Simulation summary

With r²SCAN, we obtain for La2Ge2Se (space group R-3m) (at 8 GPa) an a-axis lattice constant of 4.222 Å, a c of 22.98 Å, a density ρ of 7.049 g/cc, an average nearest-neighbour interatomic distance of 2.797 Å, a minimum first-shell distance around Se of 3.027 Å and a longest Se bond length in the first coordination shell of 3.027 Å.
In experiments on unstrained PbO2 (P42/mnm), the volume is 13.88 Å³/atom (diffraction). Calculations on β-plumbic oxide (space group P4_2/mnm) (+0.75% axial strain in the [100] direction) with SOGGA yield an atomic volume of 14 A^3/atom.
With WC, we obtain for Y5Ta2O12 (space group C2/m) (remark: doubtful: it includes the strain energy of another functional's geometry) an E_form of -3.5 eV atom⁻¹.
With HISS+SOC, we obtain for Ga3InAsSb3 (space group Cm) (under an applied pressure of 6 GPa) a DOS within ~0.2 eV of E_F of 0.319 states/eV per atom.
Calculations on Al2Ni3Mo (space group P4/mmm) with rSCAN yield a calculated E_gap of 0.0 eV.
With GGA-PBEsol, we obtain for Cu2CdZnO4 (space group I-42m) an atomic volume of 11 A^3/atom.
With r²SCAN, we obtain for InB3As2SbP (space group Pm) (remark: without LO-TO splitting) a maximum zone-center phonon frequency (no LO-TO splitting) of 739 cm⁻¹.
With DFT-LDA, we obtain for CuSrLiF6 (space group P312) a c44 of 47.27 GPa, a largest local spin magnetic moment μ_spin of 1.037 μB, a ν_H of 0.341, a longitudinal sound velocity v_l (polycrystalline) of 5.200 km/s, a transverse sound velocity v_t of the polycrystalline aggregate of 2.553 km/s and a Debye temperature from elastic constants of 369.9 K.
With PET-OMAD-S (machine-learned potential), we obtain for Au4Ca2Ba2AsP3 (space group Cm) a transverse sound velocity v_t of the polycrystalline aggregate of 2.185 km/s and a Debye temperature from elastic constants of 254.9 K.
Calculations on ZnPdRhIn (space group F-43m) with PET-OMAD-S (machine-learned potential) yield a frequency of the lowest Γ-point optical mode (negative values denote imaginary frequencies) of 139.1 cm⁻¹.
With CHGNet 0.3.0 (machine-learned potential), we obtain for AuCo2Fe2Ti (space group Imm2) (under biaxial strain of +2% in the (001) plane) an elastic strain energy of 3.218 meV atom⁻¹ and an average in-plane stress (σ_xx + σ_yy)/2 (tensile > 0) of 2.088 GPa.
Measurements on unstrained MgGeO3 (Pbca) find an optical gap of 5.68 eV (polycrystal, 295 K, diffuse reflectance). With r2SCAN+D3(BJ), we obtain for MgGeO3 (space group P21/m) (+1.2% biaxial strain in the (001) plane) a calculated E_gap of 3.9 eV.